{"compound": "CoNbO3", "space_group": "R-3", "method": "rMS-RPBEl", "remark": "not the ground state", "largest spin moment on one atom [μB]": 2.066}
{"compound": "CrPt2In", "space_group": "P4/mmm", "system": "+2.4% biaxial strain in the (001) plane, other dimensions held", "method": "WC", "largest spin moment on one atom [μB]": 3.835}
{"compound": "C10H22MnN4O16P4", "space_group": "P-1", "system": "at 2.5 GPa", "method": "r2SCAN+rVV10", "largest spin moment on one atom [μB]": 4.366}
{"compound": "InMgTiCl6", "space_group": "P312", "system": "on the lattice of InCdTiCl6", "method": "PBEsol0", "largest spin moment on one atom [μB]": 0.894}
{"compound": "Y2CoMoO6", "space_group": "R-3", "method": "vdW-DF-cx", "remark": "not the ground state", "largest spin moment on one atom [μB]": 1.723}
{"compound": "BaCrPO6", "space_group": "P312", "method": "vdW-DF-cx", "largest spin moment on one atom [μB]": 1.016}
{"compound": "HfVS4", "space_group": "P-3m1", "method": "HSE06+D3(BJ)", "largest spin moment on one atom [μB]": 1.102}
{"compound": "CrPtF6", "space_group": "P-1", "system": "spins alternating (100) planes", "method": "HSE06 hybrid DFT", "largest spin moment on one atom [μB]": 2.549}
{"compound": "Sr2FeTaO6", "space_group": "P4/mmm", "system": "+3% biaxial strain in the (001) plane", "method": "rev-vdW-DF2+U", "largest spin moment on one atom [μB]": 4.292}
{"compound": "Ba6Ni5O15", "space_group": "R32", "system": "+2% biaxial strain in the (10-10) plane", "method": "AK13", "largest spin moment on one atom [μB]": 1.607}
{"compound": "Cs2NaVI6", "space_group": "P-3m1", "method": "MS2", "largest spin moment on one atom [μB]": 1.911}
{"compound": "NiGeF4", "space_group": "C2/c", "method": "r2SCAN meta-GGA", "largest spin moment on one atom [μB]": 1.750}
{"compound": "Tl2MnSnTe4", "space_group": "I-42m", "method": "DFT-LDA", "largest spin moment on one atom [μB]": 4.643}
{"compound": "MnTi2Se4", "space_group": "C2/m", "system": "spins parallel", "method": "HSE06 hybrid DFT", "largest spin moment on one atom [μB]": 4.280}
{"compound": "CaVS3", "space_group": "Pnma", "method": "HSE06 hybrid DFT", "largest spin moment on one atom [μB]": 1.168}
{"compound": "DyCsSe2", "space_group": "R-3m", "method": "PBEsol+U+SOC", "largest spin moment on one atom [μB]": 4.852, "largest orbital moment on one atom, in size [μB]": 1.122}
{"compound": "Mn2GeSe4", "space_group": "I-42m", "system": "-0.8% uniaxial strain along [001]", "method": "DFT-LDA", "largest spin moment on one atom [μB]": 3.692, "magnetocrystalline anisotropy (positive for an easy axis) [meV/atom]": -0.126, "magnetocrystalline anisotropy per volume (positive for an easy axis) [MJ/m³]": -0.845, "orbital moment of the most magnetic element [μB]": 0.023}
{"compound": "Sr2MnBr6", "space_group": "R-3", "method": "vdW-DF-C09", "largest spin moment on one atom [μB]": 4.606}
{"compound": "VSn2Pt2S10", "space_group": "P-3m1", "method": "DFT-LDA", "largest spin moment on one atom [μB]": 1.039}
{"compound": "CoCrS2Br2", "system": "sheet, -1% uniaxial strain along a shortest lattice vector", "method": "DFT (PBEsol)", "largest spin moment on one atom [μB]": 2.809, "energy relative to the unstrained cell [meV/atom]": 0.854, "uniaxial stress, positive in tension [N/m]": -1.015}
{"compound": "WV2S2Se4", "space_group": "P3m1", "system": "+4.5% shear strain between [11-20] and [1-100]", "method": "r2SCAN+D3(BJ)", "largest spin moment on one atom [μB]": 1.091, "energy relative to the unstrained cell [meV/atom]": 7.727, "shear stress [GPa]": 2.741}
{"compound": "FeTeCl7", "space_group": "P1", "method": "TPSSh", "largest spin moment on one atom [μB]": 3.866}
{"compound": "Tl3ErV2O8", "space_group": "P-3m1", "method": "PBEsol0", "largest spin moment on one atom [μB]": 2.968}
{"compound": "WRhCoCu", "space_group": "F-43m", "method": "WC", "remark": "doubtful", "largest spin moment on one atom [μB]": 0.552}
{"compound": "IrMn", "space_group": "P4/mmm", "system": "+2.4% shear strain between [110] and [001]", "method": "HSE06 hybrid DFT", "remark": "doubtful: the result may have an error that comes from the set-up or the analysis", "largest spin moment on one atom [μB]": 4.210}
{"compound": "GGG (Gd3Ga5O12)", "method": "HSE12s", "largest spin moment on one atom [μB]": 6.966}
{"compound": "Ba2CoZnO2S2", "space_group": "P3m1", "system": "+1.2% biaxial strain in the (0001) plane", "method": "HSE06 hybrid DFT", "largest spin moment on one atom [μB]": 2.317}
{"compound": "SrMnBi2", "space_group": "I-4m2", "system": "at 1.5 GPa", "method": "rVV10", "largest spin moment on one atom [μB]": 3.603, "lab value": "SrMnBi2 (I4/mmm): ordered moment 3.75 μB (for Mn, at 10 K, by neutron diffraction, on a single crystal)"}
{"compound": "CuAs2O4", "space_group": "P42/mbc", "system": "+1.5% biaxial strain in the (110) plane", "method": "r2SCAN+D3(BJ)", "largest spin moment on one atom [μB]": 0.679, "energy relative to the unstrained cell [meV/atom]": 2.252, "mean in-plane stress, positive in tension [GPa]": 1.892}
{"compound": "perovskite RbUO3", "method": "TM", "largest spin moment on one atom [μB]": 1.063, "lab value": "ordered moment 0.2 μB (for U, low-temperature neutron powder diffraction)"}
{"compound": "GdKSe2", "space_group": "R-3m", "method": "PBEsol+SOC", "largest spin moment on one atom [μB]": 6.732, "largest orbital moment on one atom, in size [μB]": 0.044}
{"compound": "RbIn2TiCl6", "space_group": "R3", "system": "+0.75% biaxial strain in the (0001) plane", "method": "HSE06 hybrid DFT", "remark": "doubtful: the run may have ended in a false, metastable or unconverged electronic or spin state", "largest spin moment on one atom [μB]": 0.933}